First-principles data

Calculations on interstitial H in PaTaO5 (C2/c) with the study of a defect (r2SCAN, against HSE06's band edges, with one trapped carrier's self-interaction removed) yield a defect's formation energy in mid-gap, under the growth that favours it of -0.01 eV.
Calculations on Fe2TeO6 (P42/mnm) with DFT-r2SCAN yield a volume of 11 Å³/atom. Experiment gives it a volume of 10.69 Å³/atom (diffraction).